K2Ag2TiSe4 in #21 | DFT-PBEsol | bulk modulus B: 26 GPa
CaScCu2Pb2 in #164 | DFT-PBEsol | bulk modulus B: 57 GPa
Cs3K2AuSb2 in #166 | PET-MAD-S 1.6+D3(BJ) (machine-learned potential) | bulk modulus B: 17 GPa
tetragonal BaWO4 | DFT-r2SCAN | bulk modulus B: 64 GPa; vs measured: bulk modulus = 57 GPa (scheelite, powder x-ray diffraction under pressure)